Simulation summary

Formula & Space group & Method & Remark & Average volume per atom [Å³ per atom] & lab value \\
\hline
Re1 S1 Te1 & F-43m & PBEsol & - & 21.0 & volume = 21.11 Å³/atom (296 K, diffraction) \\
Ag2 Au1 Ca3 P1 Sb2 & Pm & PET-OMat-S (machine-learned potential) & - & 23.4 & - \\
calcium oxide CaO & - & PBE+D3(BJ) & - & 13.8 & volume = 13.91 Å³/atom (diffraction) \\
WMoTe4 & C2/m & rev-vdW-DF2 & - & 25.4 & - \\
sodium molybdenum oxide NaMoO2 & R-3m & r2SCAN & - & 10.3 & - \\
ordered Mg0.5Zn0.5O & Pmn2_1 & MACE-MPA-0 (machine-learned potential) & - & 12.3 & - \\
yttrium scandium nitride YScN2 & P4/mmm & r2SCAN & - & 13.2 & - \\
ilmenite ZnSnO3 & - & rigid-ion Morse (force field) & - & 11.2 & - \\
Hg1 Mn1 Se1 Te1 & P3m1 & SevenNet-0 (machine-learned potential) & not the ground state & 31.5 & - \\
tungstenite (WS2) & P6_3/mmc & rev-vdW-DF2 & - & 18.0 & volume = 17.68 Å³/atom (diffraction) \\
palladium gallium antimonide Pd2GaSb & Pmn2_1 & MACE-MPA-0 (machine-learned potential) & - & 18.2 & - \\
CdCl2 & R-3m & r²SCAN+D3(BJ) & - & 24.7 & volume = 24.94 Å³/atom (diffraction) \\
O4 Si1 W1 & Cmmm & PBEsol & - & 9.3 & - \\
ordered AlSe0.5S0.5 & R3m & SevenNet-0+D3(BJ) (machine-learned potential) & - & 22.7 & - \\
Mg3CdF8 & P2/m & SevenNet-l3i5 (machine-learned potential) & - & 12.5 & - \\
tetragonal BaO2 & I4/mmm & MACE-MPA-0 (machine-learned potential) & - & 17.4 & volume = 16.52 Å³/atom (diffraction) \\